First-principles data

crystal; symmetry; system; method; volume [Å³ per atom]; observed
tetragonal MgSn5O6; P4mm; -; rev-vdW-DF2; 17.9; -
hexagonal SiSn; P63/mmc; -; DFT-r2SCAN; 22.5; -
monoclinic Zr5Nb3; Pm; -; DFT (LDA); 19.8; -
orthorhombic Sn2SSe; Amm2; at 2 gigapascals; DFT (LDA); 23.2; -
trigonal ScGa2N3; P3m1; -; PET-OMat-S (machine-learned potential); 12.8; -
hexagonal WReS4; P-6m2; -; DFT (LDA); 16.6; -
hexagonal ScInO3; P63/mmc; at 9 gigapascals; PET-OMat-S (machine-learned potential); 12.6; -
cubic ZrN; -; at 10 gigapascals; DFT-PBE; 11.7; ZrN (Fm-3m) at ambient pressure: volume = 11.99 Å³/atom (diffraction)
demicheleite-(Cl) (BiSCl); -; under biaxial strain of +1.5% in the (001) plane; PET-OMat-S+D3(BJ) (machine-learned potential); 25.5; unstrained BiSCl (Pnma): volume = 25.33 Å³/atom (diffraction)
monoclinic ZrTiO4; P2/c; under biaxial strain of +2.4% in the (001) plane; rigid-ion Morse (force field); 13.1; -
TiNbSi4; F222; -2.4% biaxial strain in the (010) plane; DFT-PBE; 13.9; -
Ba2AsTaO6; P4/mmm; -; DFT-PBEsol; 14.0; -
orthorhombic Ti3ZrSi4; Pmmm; under biaxial strain of +1.6% in the (010) plane; DFT-PBEsol; 15.1; -
trigonal InAlB2N4; P3m1; -; DFT-r2SCAN; 9.3; -
tetragonal Ba3SnTi2O9; P4/mmm; at 16 gigapascals; DFT-PBE; 12.5; -
2H-ScCuO2; P63/mmc; at 3 GPa; DFT-PBE; 12.8; ScCuO2 (P63/mmc) at ambient pressure: volume = 12.79 Å³/atom (300 K, diffraction)